Calculations on a neutral Hf_Fe center in Hf2V3Fe (R-3m, No. 166) (24-atom cell) with LDA yield a density of states within about 0.4 eV of the Fermi energy of 1.128 states/eV per atom. With LDA, we obtain for a (110)-oriented V2WFe surface (Fm-3m, No. 225) (8.3 Å film) (remark: doubtful: it includes the strain energy of another functional's geometry) a surface energy per unit area of 3.47 J m⁻². With PBEsol, we obtain for a neutral Pt vacancy (site 2 of 4) in NbPt9Zn2 (P4/mmm) (24-atom cell, from the pure elements) an E_f of 1.47 eV. Calculations on a neutral v_W center (site 4 of 4) in V5W11 (P4/mmm, No. 123) (32-atom cell, V-rich) with HSE06 (remark: doubtful: it includes the strain energy of another functional's geometry) yield an E_f of 4.47 eV. With TM, we obtain for ZrMoO4 (I41/amd, No. 141) a theoretical bandgap energy of 1.14 eV. With HSE06, we obtain for a Sn_In center in La6In2NO (Fm-3m, No. 225) (1 in 8) (remark: doubtful) a density of states within about 0.4 eV of the Fermi energy of 0.397 states/eV per atom. Calculations on a Nb_Zr center in ordered BaZr0.5Ti0.5O3 (P4mm, No. 99) (1 in 4) with DD-PBE0 (remark: doubtful: the k-mesh, or the interpolation on it, may be too coarse) yield a theoretical maximum bandgap in the neighbourhood of the Fermi energy of 3.649 eV. Experiment gives undoped BaZr0.5Ti0.5O3 (alloy, Pm-3m) a band gap of 3.3 eV (diffuse reflectance). Calculations on BeAs2 (C2/c, No. 15) with SevenNet-0 (machine-learned potential) yield a formation energy of -0.19 eV per atom. With HSE06, we obtain for a (11-20)-oriented InAlO3 surface (R3c, No. 161) (10.3 Å film) a surface energy per unit area of 1.39 J m⁻². With HSE06, we obtain for CoNiCu3 (I4mm, No. 107) (remark: doubtful: the cells may be in different spin or electronic states, so their differences needn't come from the stated change) a density of states within about 0.2 eV of the Fermi energy of 0.346 states/eV per atom, a DOS spin polarization near EF of -37.40 % and a maximum site-projected spin moment of 2.176 Bohr magnetons. With rev-vdW-DF2, we obtain for SbS (P-3m1, No. 164) a lattice constant a of 3.993 Å and a c-axis lattice parameter of 22.05 Å. Calculations on V2Pt9Ga (P4/mmm, No. 123) with MS1 (remark: doubtful: it includes the strain energy of another functional's geometry) yield a formation energy of -0.58 eV per atom.